First-principles data

formula; symmetry; case; theory; remark; result; measured
tetragonal LaVO4; I41/amd; -; HSE; -; "calculated minimum direct band gap 4.684 eV; Hill-averaged shear modulus GH 37.06 GPa; Hill Young's modulus EH 100.3 GPa; C11 193.6 GPa; C12 34.51 GPa; C13 77.00 GPa"; -
Ag7Cu; P4/mmm; biaxially strained by +2% in the (110) plane; MS2; -; electronic DOS in a window of about ±0.2 eV centered on the Fermi energy 0.283 states/eV per atom; -
O4PbSr2; I4/mmm; -; BEEF-vdW; -; "C13 58.51 GPa; C33 186.2 GPa; C44 46.61 GPa; isotropic Poisson ratio (VRH) 0.267; longitudinal wave velocity of the polycrystalline aggregate 4.968 km s⁻¹; transverse wave speed cT in a polycrystalline solid 2.800 km s⁻¹"; -
Mg2PN3; Cmce; -; GGA-PBEsol; -; calculated minimum direct band gap 3.182 eV; -
O8PbRb2Se2; R-3m; -; revTPSS; -; calculated band-gap energy 3.6 eV; -
Hf2SSe3; Fmm2; -; r²SCAN+D3(BJ); -; "calculated density 8.829 g/cm^3; ⟨dNN⟩ 2.652 Å; cell length a 6.169 Å; unit-cell edge length b 8.263 Å; cell parameter along the c axis 9.239 Å; average of the 4 shortest interatomic distances from the Hf site 2.686 Å"; -
C14H10N2; P21/c; -; r²SCAN+D3(BJ); -; "cell length a 10.60 Å; unit-cell edge length b 5.497 Å; cell parameter along the c axis 8.104 Å; calculated density 1.471 g/cm^3; ⟨dNN⟩ 1.141 Å; lattice angle β of the conventional cell 99.43 °"; a = 10.756, b = 5.601, c = 8.329 Å (single crystal, 296 K, single-crystal X-ray diffraction, on the paper's own axes)
GaBr2; Cm; on the lattice of GaI2; r²SCAN+rVV10; -; "⟨dNN⟩ 2.442 Å; Br-site bond distance averaged over the first neighbor shell 2.351 Å"; -
BeS3TeZn3; Imm2; Cm-ordered, unlike-pair fraction 42%; GGA-PBEsol; -; V/N 20 Å3/atom; -
Al4GaN5; I-4; uniaxial strain ε = +3% along [110]; GGA-PBEsol; -; "strain energy 7.155 meV/atom; σ (uniaxial, tension positive) 7.352 GPa"; -
AlAsInSb; P21/m; in the InAlPSb lattice; LDA; -; electronic DOS in a window of about ±0.2 eV centered on the Fermi energy 0.357 states/eV per atom; -
AgAlCd2S4; Ama2; -; GGA-PBEsol; -; formation energy -0.6 eV per atom; -
PtTaF6; C2/m; -1.2% biaxial strain in the (100) plane; rev-vdW-DF2; -; V/N 15 Å3/atom; -
Lu3O; P63/mcm; -; SevenNet-0 (machine-learned potential); -; "C44 41.17 GPa; isotropic Poisson ratio (VRH) 0.373; longitudinal wave velocity of the polycrystalline aggregate 5.114 km s⁻¹; transverse wave speed cT in a polycrystalline solid 2.304 km s⁻¹; θD from the mean sound velocity 271.5 K"; -
SrTiNiAs2; I-4m2; -; MACE-MPA-0 (machine-learned potential); -; V/N 21 Å3/atom; -
AlMo8NiTi2; P-1; under an applied pressure of 3 GPa; r²SCAN; -; electronic DOS in a window of about ±0.4 eV centered on the Fermi energy 0.909 states/eV per atom; -
Cd2MgSSe2; Cm; -; HSE; -; calculated band-gap energy 2.3 eV; -
B2FeW2; P4/mbm; -; mBEEF; -; "electronic DOS in a window of about ±0.2 eV centered on the Fermi energy 0.401 states/eV per atom; spin polarisation near the Fermi level -17.18 %; largest single-site spin moment (m_max) 1.867 μB"; -
Mg2O4Sn; P-3m1; -; HSE; -; calculated minimum direct band gap 3.645 eV; -
Al7Co5; Amm2; -; GGA-PBEsol; -; total magnetic moment per atom 0.1 Bohr magnetons per atom; -
NbNiSi3; Cmmm; -; PET-OMat-S (machine-learned potential); without LO-TO splitting; highest phonon wavenumber at q = 0 (without LO–TO splitting) 532 1/cm; -
Cd4MnRh2; P4/mmm; -; r²SCAN; -; formation energy -0.1 eV per atom; -
Cd2MgS4Zn; P-42m; -; PET-MAD-S 1.6 (machine-learned potential); -; "Hill-averaged shear modulus GH 20.95 GPa; Hill Young's modulus EH 56.63 GPa; C11 79.26 GPa; C12 54.96 GPa; C13 56.24 GPa; C33 79.78 GPa"; -
CoPbS2; P4/nmm; opposite spins on successive (100) layers; GGA-PBEsol; -; calculated band-gap energy 0.0 eV; -